Calculated properties

RS-DDH run on CaBiAsO₆ (P312, No. 149), -0.5% biaxial strain in the (11-20) plane finished: calculated min. direct gap = 4.182 eV
HSE06 run on magnesium peroxide (Pa3̄, No. 205), -1.5% biaxial strain in the (001) plane finished: calculated min. direct gap = 6.528 eV; vs experiment: MgO2 (Pa-3): optical gap 4.41 eV (nanostructure, UV-Vis absorption)
HSE06 run on K2CuIrH6 (P-3m1), +0.5% biaxial strain in the (0001) plane finished: calculated min. direct gap = 3.237 eV, ΔE vs. the undeformed cell = 0.123 meV/atom, mean in-plane normal stress in the tension-positive convention = 0.260 GPa
HISS run on TaRuCoZn (F4̄3m, No. 216) (remark: doubtful) finished: calculated min. direct gap = 0.554 eV
HSE06 run on ordered Rb₀.₅Na₀.₅Br (R3̄m, No. 166) finished: calculated min. direct gap = 5.222 eV, direction-averaged hole mass m_h (harmonic mean) = 1.355 mₑ, VRH shear modulus G = 8.00 GPa, Hill-averaged Young's modulus = 20.52 GPa, c11 = 23.51 GPa, c12 = 10.47 GPa
PBEsol0 run on In₅GaP₅As (P3m1, No. 156), -1% biaxial strain in the (11-20) plane finished: calculated min. direct gap = 1.530 eV
GW (G0W0@PBE) run on aluminum phosphide (P4₂/mnm, No. 136), +3% biaxial strain in the (100) plane, other dimensions held finished: calculated min. direct gap = 2.408 eV; vs experiment: unstrained AlP (F-43m): smallest direct gap 3.6 eV (298 K, at zone centre)
HSE06 run on Cd₃Zn₃SeTe₅ (P3m1, No. 156), +3% uniaxial strain along [0001] finished: calculated min. direct gap = 1.032 eV, ΔE vs. the undeformed cell = 6.106 meV/atom, axial stress under uniaxial loading (tensile positive) = 2.113 GPa
r2SCAN run on CsRbHCl (R3m, No. 160), -0.8% biaxial strain in the (0001) plane finished: calculated min. direct gap = 3.892 eV
HSE06 run on K₄H₂ClBr (P2/m, No. 10), -3% biaxial strain in the (001) plane finished: calculated min. direct gap = 4.771 eV, ΔE vs. the undeformed cell = 4.540 meV/atom, mean in-plane normal stress in the tension-positive convention = -0.871 GPa
HSE06 run on HfSn₃S₃Se₅ (P3m1, No. 156) finished: calculated min. direct gap = 1.648 eV
revPBE0 run on nitrogen (C2/c, No. 15), +2% uniaxial strain along [001] finished: calculated min. direct gap = 10.57 eV; vs experiment: N2 (Pa-3): optical gap 8.5 eV (film, 6 K, VUV absorption)